DFT results

| Crystal | Space group | System | Theory | Remark | Volume [Å³ per atom] | experiment |
|---|---|---|---|---|---|---|
| dimorphite (tetraarsenic trisulfide) | - | -1% equibiaxial strain in (001) | SevenNet-0+D3(BJ) (machine-learned potential) | doubtful: it relaxed to a cell whose proportions differ from the given one's by over 8% | 24.0 | unstrained As4S3 (Pnma): volume 26.08 Å³/atom (diffraction) |
| YNaSn₂S₄ | P2/m | - | DFT (PBEsol) | - | 22.9 | - |
| CsSbN2 | Fd-3m | at 2 GPa | DFT (r2SCAN) | - | 21.6 | - |
| Ba2WGaO6 | Fm-3m | - | PET-MAD-S 1.6 (machine-learned potential) | - | 12.9 | - |
| C₁₀H₈N₂Te₂ | P2₁/c | - | rVV10 | - | 12.3 | - |
| TiMo₃ | Fm-3m | under an applied pressure of 5 GPa | DFT (PBEsol) | - | 14.9 | - |
| Ba3Sc2Bi4 | C2/m | +0.75% biaxial strain in the (100) plane | PET-MAD-S 1.6+D3(BJ) (machine-learned potential) | - | 39.3 | - |
| akimotoite (magnesium metasilicate) | R-3 | +3% equibiaxial strain in (11-20) | DFT (PBEsol) | - | 9.2 | unstrained MgSiO3 (R-3): volume 8.75 Å³/atom (diffraction) |
| In4PAs3 | Amm2 | - | optB88-vdW | - | 29.2 | - |
| TiRu₃Al₅ | Imm2 | under an applied pressure of 2.5 GPa | DFT (PBEsol) | - | 16.3 | - |
| Zr₂TiCo₃Cu₆ | Fmmm | +1.6% equibiaxial strain in (001) | DFT (PBEsol) | - | 13.0 | - |
| W₃MoSe₄Te₄ | Cm | -1% [100] uniaxial strain | MACE-MPA-0+D3(BJ) (machine-learned potential) | - | 22.6 | - |
| RhCoCdAl | F-43m | - | DFT (LDA) | - | 13.5 | - |
| Nb₆MnMg | Pm-3 | - | DFT (PBEsol) | - | 16.7 | - |
| MnCo₂Pt₉ | P4/mmm | - | DFT (r2SCAN) | - | 14.6 | - |
| magnesium telluride | P-3m1 | - | HSE06+D3 | - | 33.0 | MgTe (P63mc): volume 33.00 Å³/atom (diffraction) |